Calculated properties

| Crystal | Symmetry | Case | Functional | Result | lab value |
|---|---|---|---|---|---|
| Ir2Ni6GeSi7 | Pm | -0.5% biaxial strain parallel to (001) | r2SCAN meta-GGA | lattice parameter a 5.171 Å; lattice constant b 3.396 Å; c-axis length 11.58 Å; mass density 8.212 g/cc; average nearest-neighbour interatomic distance 2.308 Å; smallest first-neighbour distance of iridium 2.329 Å | - |
| NaZnP | P4/nmm | +1.5% [001] uniaxial strain | DFT (PBEsol) | lattice parameter a 3.997 Å; c-axis length 6.949 Å; mass density 3.570 g/cc; average nearest-neighbour interatomic distance 2.651 Å; smallest first-neighbour distance of phosphorus 2.476 Å; maximum first-shell P–neighbour separation r_max 2.476 Å | unstrained NaZnP (P4/nmm): a = 4.066 Å |
| ordered PbTe0.5S0.5 | R-3m | - | DFT (PBE) | lattice parameter a 4.441 Å; c-axis length 21.78 Å; mass density 7.685 g/cc; average nearest-neighbour interatomic distance 3.092 Å | - |
| IrTe2 | P-3m1 | +1% biaxial strain in the (0001) plane | PBE+D3(BJ) | lattice parameter a 3.978 Å; c-axis length 5.237 Å; mass density 10.35 g/cc; average nearest-neighbour interatomic distance 2.665 Å; smallest first-neighbour distance of tellurium 2.665 Å; maximum first-shell Te–neighbour separation r_max 2.665 Å | unstrained IrTe2 (P-3m1): density = 10.3 g/cm³ (X-ray density); unstrained IrTe2 (shuangfengite, P-3m1): a = 3.933, c = 5.39 Å |